First-principles data

crystal; symmetry; system; observed; method; remark; result
1T-PtSe2; P-3m1; sheet, 2 layers; PtSe2 (1T bilayer, P-3m1): band gap 0.62 eV (few layers, film, 2 layers, scanning tunneling spectroscopy); vdW-DF-C09; -; computed E_gap 0.34 eV
CaCu5-type YNi5; -; -; formation enthalpy -204.6 kJ/mol (298 K, experimental value quoted from Pasturel et al.); r2SCAN; doubtful: it includes the strain energy of another functional's geometry; formation energy per atom -0.30 eV per atom
Ga5AlN6; P31m; -; -; PBE0@PBE; -; computed lowest direct band-gap energy E_dir 3.996 eV
CdMn3Te4(10-10) surface; P-3m1; 7.3 Å film; -; r2SCAN; not the ground state; "density of states N(E) averaged over approximately EF ± 0.2 eV 0.505 states/eV per atom; spin polarization ratio near the Fermi energy -12.42 %; highest spin moment of any atom 4.323 μ_B"
wurtzite InP; P63mc; -; InP (F-43m): formation enthalpy -88.7 kJ/mol (298 K); PBE; -; formation energy per atom -0.27 eV per atom
10H-PbI2; P3m1; -; PbI2 (P-3m1): formation enthalpy -175.48 kJ/mol, or -0.60624 eV/atom (298 K); PET-OMat-S+D3(BJ) (machine-learned potential); -; formation energy per atom -0.94 eV per atom
PbSn3O8(010) surface; Cmmm; 6.9 Å film; -; PBEsol0; -; IP 9.21 eV
Rb2MoAgCl6; Fm-3m; neutral Mo on the Cl site, 30-atom cell; -; PBEsol; doubtful; "mean outward relaxation of the nearest neighbours around the defect -0.107 angstrom; largest atomic shift in the host crystal 0.383 angstrom"
Sn2Ge6S3Se5; Pm; 2D form, 2 layers; -; rev-vdW-DF2; -; hole effective mass mh* harmonically averaged over directions 0.363 m_0
zinc-blende GaSb; F-43m; (110) surface, 8.8 Å film; -; PET-OMat-S+D3(BJ) (machine-learned potential); -; surface energy σ 0.67 J m-2
SnPtS4; P2/m; 2D form, 3 layers; -; HSE06@PBE; -; computed lowest direct band-gap energy E_dir 2.110 eV
GeSnSTe; Amm2; 2D form, 2 layers; -; r²SCAN+rVV10; doubtful; E_vac − E_CBM 4.25 eV
M'-yttrium orthotantalate; P2/c; Ta-site Ti, 1 in 4; -; PBE; -; "cell parameter a 5.117 angstrom; lattice constant b 5.485 angstrom; lattice parameter c 5.356 angstrom; average distance from the dopant site to its 6 nearest neighbors 2.052 angstrom; atomic volume change ΔΩ/Ω0 -1.151 %"
Cu2InScO4; P-3m1; (11-20) surface, 5.0 Å film; -; MACE-MPA-0 (machine-learned potential); -; surface energy σ 0.98 J m-2
W2MoS5Te; Cm; -; -; PBE0@PBE; -; "computed max. energy gap near EF 2.116 eV; computed gap between the highest occupied and lowest unoccupied levels 2.116 eV"
InSe (indium(II) selenide); R3m; 2D form, 2 layers; InSe (layered, R3m): electron affinity 4.45 eV (few layers); PBE+D3(BJ); -; E_vac − E_CBM 4.56 eV
CSi3; P-4m2; neutral C monovacancy, 32-atom cell, C-rich; -; PET-OMat-S (machine-learned potential); -; energy of formation 1.12 eV
NaZnP(100) surface; P4/nmm; 10.0 Å film; -; PBE+D3(BJ); doubtful: it includes the strain energy of another functional's geometry; surface energy σ 0.84 J m-2
ZnSnS3; R3c; -; -; PBE; -; atomic volume 20.7 A^3/atom
NiTe (nickel monotelluride); -; (10-10) slab, about 10 Å thick, with S for the outermost Te; -; PBE; -; density of states N(E) averaged over approximately EF ± 0.2 eV 0.728 states/eV per atom
ordered InP0.8Sb0.2; Cm; neutral Sb on the In site (site 5 of 5), 30-atom cell; -; r²SCAN0; -; "computed max. energy gap near EF 0.853 eV; computed gap between the highest occupied and lowest unoccupied levels 0.853 eV"
YSc4N5(100) surface; C2/m; 9.4 Å film; -; PBE; -; "average nearest-neighbor distance 2.103 angstrom; separation of the film's two opposite outermost atomic planes 7.891 angstrom; shortest interatomic distance d_min 2.019 angstrom"
Sr2Ca2SiGe; Pmn2_1; -; -; PBEsol; -; "cell parameter a 4.900 angstrom; lattice constant b 8.008 angstrom; lattice parameter c 9.045 angstrom; mass density 3.332 g/cc; average nearest-neighbor distance 3.094 angstrom; shortest interatomic distance d_min 3.015 angstrom"
FeF2 (iron difluoride); P4_2/mnm; (001) surface plane, 4.2 Å film; -; PBE; not the ground state; magnetic moment per atom 1.33 μ_B/atom
YNiAl; P31m; -; -; r2SCAN; doubtful: the k-mesh, or the interpolation on it, may be too coarse; "cell parameter a 7.034 angstrom; lattice parameter c 3.792 angstrom"
ZnTe (zinc telluride); -; (110) surface plane, 19.3 Å film; ionisation energy 5.76 eV ((110) face); PW91; -; IP 5.14 eV
ScFeO3; R32; -; -; r2SCAN; "not the ground state; doubtful"; electron effective mass m* 5.08 m_0
InGa4P3As2; Cm; -; -; PET-OMAD-S (machine-learned potential); -; Debye characteristic temperature from elastic data 329.1 K
GaP (gallium monophosphide); -; -; band gap 2.35 eV (sphalerite, 298 K); PBE+SOC; -; computed E_gap 1.57 eV
TaWMo3P5; P3m1; P-site As (site 4 of 5), 1 in 20; -; LDA; -; "cell parameter a 3.209 angstrom; lattice parameter c 15.99 angstrom; average distance from the dopant site to its 6 nearest neighbors 2.520 angstrom; atomic volume change ΔΩ/Ω0 0.555 %"
ZrW2TiC4; C2/m; (010) surface, 6.2 Å film; -; PBE; -; E_vac − EF 3.89 eV
GeSi2(11-20) surface; P3m1; 7.9 Å film, hydrogen-capped; -; PBEsol; -; computed lowest direct band-gap energy E_dir 1.199 eV